{"compound": "Co₂Na₇O₆", "space_group": "C2/c", "method": "PBE+D3", "remark": "in its own antiferromagnetic order", "total magnetic moment per atom [μB/atom]": 0.0}
{"compound": "B1 cerium mononitride", "method": "B3LYP", "remark": "in its own antiferromagnetic order", "total magnetic moment per atom [μB/atom]": 0.0}
{"compound": "defect stannite In₂HgTe₄", "system": "cell and ions relaxed in r2SCAN+rVV10", "method": "LAK", "calculated Eg^dir [eV]": 1.06, "experiment": "band gap = 0.9 eV (defect stannite, single crystal, 300 K, direct, E perpendicular to c, electroreflectance)"}
{"compound": "CdI2-type germanium diiodide", "method": "rev-vdW-DF2", "V/N [Å³/atom]": 36, "experiment": "GeI2 (P-6m2): volume = 32.94 Å³/atom (diffraction)"}
{"compound": "double perovskite barium nickel tungstate", "method": "PBE0", "Debye temperature TD [K]": 439}
{"compound": "lanthanum magnesium titanate", "space_group": "P2₁/c", "method": "revPBE", "remark": "of the electrons alone, at long wavelengths", "index of refraction": 2.27, "linear birefringence": 0.0372}
{"compound": "ZnSeO3", "space_group": "Pbca", "method": "HSE06", "formation energy per atom [eV/atom]": -1.1, "experiment": "ZnSeO3 (α): formation enthalpy = -636.8 kJ/mol (298 K, approximate, derived from dissolution enthalpy, acid solution calorimetry)"}
{"compound": "η-Ni₂Ti₄O", "method": "revPBE+D3", "V/N [Å³/atom]": 12, "experiment": "volume = 12.98 Å³/atom (diffraction)"}
{"compound": "cubic BAs", "space_group": "F-43m", "method": "revTPSS", "formation energy per atom [eV/atom]": 0.0}
{"compound": "spinel ZFO", "space_group": "Fd3̄m", "method": "r2SCAN+D4", "remark": "the highest of several; with HSE06's ε∞", "ωLO(Γ) [1/cm]": 643}
{"compound": "zirconium disilicide", "space_group": "Cmcm", "method": "PET-OMATPES (a learned potential that was trained on r2SCAN), at its own relaxed structure and not DFT's", "formation energy per atom [eV/atom]": -0.7, "experiment": "formation enthalpy = -159 kJ/mol (298 K)"}
{"compound": "zinc dibromide", "space_group": "I4₁/acd", "method": "rVV10", "a [Å]": 11.230, "unit-cell edge length c [Å]": 22.185, "experiment": "a = 11.434, c = 21.8 Å"}
{"compound": "cubic lanthana", "method": "vdW-DF2", "a [Å]": 11.610, "experiment": "a = 11.414 Å (cubic, X-ray powder diffraction)"}
{"compound": "silver iodate", "space_group": "Pca2₁", "method": "RPBE", "V/N [Å³/atom]": 21, "experiment": "volume = 15.94 Å³/atom (diffraction)"}
{"compound": "CdI2-type hafnium ditelluride", "method": "PBE", "V/N [Å³/atom]": 33}
{"compound": "V₄KO₁₀", "space_group": "Cmcm", "method": "RPBE", "remark": "it relaxed far from the starting structure", "site-resolved spin magnetic moment of V [Bohr magnetons]": 0.18}
{"compound": "BiMn2O5", "space_group": "Pbam", "method": "r2SCAN+D4", "incompressibility [GPa]": 154, "experiment": "bulk modulus = 138 GPa (synchrotron powder XRD in diamond anvil cell)"}
{"compound": "trirutile zinc tantalate", "method": "revPBE", "a [Å]": 4.829, "unit-cell edge length c [Å]": 9.284}
{"compound": "C40 niobium disilicide", "space_group": "P6₂22", "method": "r2SCAN+D3", "total magnetic moment per atom [μB/atom]": 0.0}
{"compound": "Fe3Si", "space_group": "Fm-3m", "method": "vdW-DF2", "total magnetic moment per atom [μB/atom]": 1.3, "experiment": "saturation moment per atom = 1.15 μB (D0_3, polycrystal, 300 K, MPMS magnetometry)"}
{"compound": "orthorhombic cobalt monophosphide", "method": "PBE", "a [Å]": 5.066, "unit cell dimension b [Å]": 3.268, "unit-cell edge length c [Å]": 5.542, "experiment": "a = 5.6 Å (oP8, on the paper's own axes)"}
{"compound": "RbClO3", "space_group": "R3m", "method": "r²SCAN", "a [Å]": 6.077, "unit-cell edge length c [Å]": 8.113, "experiment": "a = 6.092, c = 8.173 Å (diffraction)"}
{"compound": "chalcopyrite CuAlS2", "space_group": "I-42d", "method": "vdW-DF3-opt2", "stiffness matrix element C33 [GPa]": 117, "stiffness matrix element C44 [GPa]": 48.1, "stiffness matrix element C66 [GPa]": 47.4}
{"compound": "NdN", "space_group": "Fm-3m", "system": "on the r2SCAN structure", "method": "HISS", "remark": "4f levels left out", "calculated Eg^dir [eV]": 1.17}
{"compound": "copper iron selenide", "space_group": "P4̄2m", "method": "r2SCANh", "remark": "in its own antiferromagnetic order", "total magnetic moment per atom [μB/atom]": 0.0}
{"compound": "beryllonite (sodium beryllium phosphate)", "space_group": "P2₁/c", "method": "HSE06+D3", "remark": "of the electrons alone, at long wavelengths", "index of refraction": 1.55, "linear birefringence": 0.0103, "experiment": "refractive index = 1.558 (beryllonite, at 589 nm, single listed index), size of the birefringence = 0.009 (beryllonite, single crystal, at 589 nm)"}
{"compound": "L12 Pd₃Fe", "method": "r²SCAN", "a [Å]": 3.862, "experiment": "a = 3.854 Å (ordered AuCu3 type, 296 K, X-ray powder diffraction)"}
{"compound": "hexagonal close-packed ruthenium metal", "method": "revTPSS", "stiffness matrix element C33 [GPa]": 718, "stiffness matrix element C44 [GPa]": 209, "stiffness matrix element C66 [GPa]": 215, "experiment": "C33 = 624.2 GPa (hcp, single crystal, 298 K, adiabatic), C44 = 189.2 GPa (hexagonal, single crystal, 293 K, ultrasonic), C66 = 187.4 GPa (hexagonal, single crystal, 298 K)"}
{"compound": "RbPSe₆", "space_group": "Pca2₁", "method": "r²SCAN", "formation energy per atom [eV/atom]": -0.4}
{"compound": "alpha-strontium orthophosphate", "space_group": "R3̄m", "method": "HSEsol", "calculated bandgap energy [eV]": 7.5}
{"compound": "cubic perovskite thallium manganese chloride", "space_group": "Pm3̄m", "method": "PBE", "formation energy per atom [eV/atom]": -1.1}
{"compound": "phase II cesium nitrate", "method": "r2SCANh", "calculated bandgap energy [eV]": 5.1}